Computed values

| formula | space group | system | method | compression modulus [GPa] | measured |
|---|---|---|---|---|---|
| As1 Ta1 | No. 109 | - | DFT (PBEsol) | 191 | - |
| hexagonal CdTe | - | - | DFT (PBEsol) | 42 | CdTe (zincblende, F-43m): bulk modulus = 42 GPa |
| Ag1 Al2 Cu1 | No. 156 | - | r2SCAN meta-GGA | 108 | - |
| Al1 Ru2 Ta3 | No. 123 | - | DFT (PBEsol) | 202 | - |
| rock-salt InP | Fm-3m | - | DFT (PBEsol) | 85 | bulk modulus = 130 GPa (6-coordinate, high-pressure phase) |
| Ca2 Si1 | No. 225 | - | DFT (PBEsol) | 39 | - |
| CaMg2Bi2 | P-3m1 | at 1 GPa | DFT (PBEsol) | 42 | CaMg2Bi2 (P-3m1) at ambient pressure: bulk modulus = 37 GPa (synchrotron XRD in a diamond anvil cell) |
| monoclinic ZrO2 | No. 14 | - | PET-OMAD-S (machine-learned potential) | 157 | bulk modulus = 187 GPa (single crystal, average of single-crystal elastic constants from Brillouin scattering) |
| Sr3CaZn2N4 | Amm2 | - | DFT (PBEsol) | 75 | - |
| ordered In0.5Al0.5N | No. 166 | biaxially strained by +1% in the (0001) plane | DFT (PBEsol) | 200 | - |
| ordered Si0.5Ge0.5 | No. 164 | uniaxial strain ∥ [0001]: +2.4% | DFT (PBEsol) | 74 | - |
| wurtzite GaN | - | P = 9 GPa | DFT (PBEsol) | 228 | GaN (hexagonal, P63mc) at ambient pressure: bulk modulus = 188 GPa |
| Mo1 N2 Nb1 | No. 194 | - | PET-OMat-S (machine-learned potential) | 332 | - |
| MgScB4 | Pmmm | - | DFT (PBEsol) | 177 | - |
| Ag3Cu3Sn2 | P-6m2 | - | r2SCAN meta-GGA | 102 | - |
| LiPtIn2 | Fm-3m | - | DFT (PBEsol) | 99 | - |